{"compound": "rhombohedral Bi2Se3", "space_group": "R-3m", "expt.": "band gap = 0.3 eV (298 K)", "method": "PBE0@PBE", "calculated band gap [eV]": 0.9}
{"compound": "corundum-type Rh2O3", "system": "(0001) surface, 9.3 Å film", "expt.": "bulk Rh2O3 (I, R-3c): band gap = 1.4 eV", "method": "HSE06@PBE", "calculated band gap [eV]": 1.6}
{"compound": "cubic KTl2Bi", "space_group": "Fm-3m, no. 225", "method": "revPBE", "calculated band gap [eV]": 0.0}
{"compound": "HfZr4Se10", "space_group": "R-3m", "system": "(0001) surface, 15.0 Å film", "method": "r2SCAN+SOC", "calculated band gap [eV]": 0.0}
{"compound": "tetragonal PbO", "space_group": "P4/nmm, no. 129", "system": "freestanding sheet, 4 layers", "expt.": "bulk PbO (tetragonal, P4/nmm): band gap = 1.9 eV (indirect)", "method": "HSE06@PBE", "calculated band gap [eV]": 2.3}
{"compound": "trigonal Ga2Al2SbAs3", "space_group": "P3m1, no. 156", "method": "PBEsol", "calculated band gap [eV]": 0.0}
{"compound": "PbSnO2", "space_group": "P4mm", "system": "sheet, 2 layers", "method": "LDA", "calculated band gap [eV]": 1.2}
{"compound": "monoclinic ordered ZnS0.75Se0.25", "space_group": "Cm, no. 8", "system": "(010) surface, 5.8 Å film", "method": "PBE0@PBE", "calculated band gap [eV]": 4.5}
{"compound": "geikielite (MgTiO3)", "space_group": "R-3, no. 148", "system": "(0001) surface, 18.5 Å film", "expt.": "bulk MgTiO3 (R-3): band gap = 3.7 eV (298 K)", "method": "HSEsol", "calculated band gap [eV]": 5.2}
{"compound": "CoNiCu", "system": "(100)-oriented film, about 12 Å thick ({0001} on the underlying hexagonal axes), with Rh for the outermost Co", "method": "PBEsol", "calculated band gap [eV]": 0.0}
{"compound": "orthorhombic Y3Ru", "space_group": "Pnma, no. 62", "method": "HSE06", "calculated band gap [eV]": 0.0}
{"compound": "monoclinic In2GaAlP3As", "space_group": "Cm, no. 8", "method": "HSE06@PBE", "calculated band gap [eV]": 0.9}
{"compound": "cubic B4P3N", "space_group": "P-43m, no. 215", "method": "TPSS", "calculated band gap [eV]": 0.7}
{"compound": "rhombohedral InTe", "space_group": "R3m, no. 160", "system": "freestanding sheet, 3 layers", "expt.": "InTe (P63/mmc): band gap = 2.1 eV (film, 1 layer, scanning tunnelling spectroscopy)", "method": "PBE+D3", "calculated band gap [eV]": 0.7}
{"compound": "SnSiO4", "space_group": "C2221", "method": "HSE06@PBE", "calculated band gap [eV]": 4.9}
{"compound": "tetragonal ordered Hf0.5Ti0.5O2", "space_group": "I-4m2, no. 119", "system": "(100) surface, 5.9 Å film", "expt.": "Hf0.5Ti0.5O2 (orthorhombic, Pbcn): optical gap = 3.42 eV (film, annealed, indirect allowed transition, XPS Hf:Ti 0.38:0.62, optical absorption)", "method": "PBE+U", "calculated band gap [eV]": 3.0}
{"compound": "1T-SnSe2", "space_group": "P-3m1", "system": "sheet, 4 layers", "expt.": "bulk SnSe2 (P-3m1): band gap = 1.02 eV", "method": "r2SCAN+rVV10", "calculated band gap [eV]": 0.8}
{"compound": "tetragonal HfZr2TiO8", "space_group": "I-4, no. 82", "method": "PBE0", "calculated band gap [eV]": 5.8}
{"compound": "MgWO4", "space_group": "I41/amd", "system": "(110) surface, 9.5 Å film", "expt.": "MgWO4 (P2/c): optical gap = 4.17 eV (at an unstated temperature, by ultraviolet–visible spectroscopy, on a sample made by solid-state reaction)", "method": "PBE0@PBE", "calculated band gap [eV]": 6.4}
{"compound": "orthorhombic ZrVP", "space_group": "Pnma, no. 62", "system": "(001) surface, 11.7 Å film", "method": "r2SCAN", "calculated band gap [eV]": 0.0}
{"compound": "rhombohedral W3Re", "space_group": "R-3m, no. 166", "system": "(0001) surface, 5.4 Å film", "expt.": "bulk W3Re (A15, Pm-3n): band gap = 0 eV (a metal, no gap)", "method": "PBEsol", "calculated band gap [eV]": 0.0}
{"compound": "Si", "system": "(111) surface, 15.7 Å film, hydrogen-capped", "expt.": "bulk Si (diamond structure, Fd-3m): band gap = 1.11 eV", "method": "HSE06@PBE", "calculated band gap [eV]": 1.5}
{"compound": "tetragonal ordered Sc0.5In0.5N", "space_group": "P4/mmm, no. 123", "system": "(110) surface, 9.1 Å film", "method": "rev-vdW-DF2", "calculated band gap [eV]": 0.0}
{"compound": "rock-salt YS", "space_group": "Fm-3m, no. 225", "system": "(001) surface, 10.9 Å film", "expt.": "bulk YS (Fm-3m): band gap = 0 eV (a metal, no gap)", "method": "r2SCAN", "calculated band gap [eV]": 0.0}
{"compound": "monoclinic ordered GeS0.5Se0.5", "space_group": "P21/m, no. 11", "system": "freestanding sheet, 1 layer", "expt.": "bulk GeS0.5Se0.5 (alloy, Pnma): band gap = 1.28 eV (optical absorption)", "method": "GLLB-SC", "calculated band gap [eV]": 2.1}
{"compound": "cubic Cs4NCl", "space_group": "P-43m, no. 215", "method": "PBEsol", "calculated band gap [eV]": 0.0}
{"compound": "monoclinic Hf4ZnSn", "space_group": "C2/m, no. 12", "method": "LDA", "calculated band gap [eV]": 0.0}
{"compound": "In4AlGaP2As4", "space_group": "P1", "method": "PBE0@PBE", "calculated band gap [eV]": 1.8}
{"compound": "rhombohedral Ga3PO7", "space_group": "R3m, no. 160", "method": "LDA", "calculated band gap [eV]": 3.6}
{"compound": "β-Sn3N4", "space_group": "P63/m, no. 176", "system": "(0001) surface, 8.6 Å film", "expt.": "bulk Sn3N4 (γ, spinel, Fd-3m): band gap = 1.6 eV (direct, approximate)", "method": "LDA", "remark": "doubtful: the gap is so narrow that the bands may be crossed or inverted", "calculated band gap [eV]": 0.0}
{"compound": "orthorhombic CrGeTe2", "space_group": "Pnnm, no. 58", "system": "(001) surface, 8.1 Å film", "method": "HSE06", "calculated band gap [eV]": 0.0}
{"compound": "orthorhombic AlOCl", "space_group": "Pmmn, no. 59", "method": "rev-vdW-DF2", "calculated band gap [eV]": 5.7}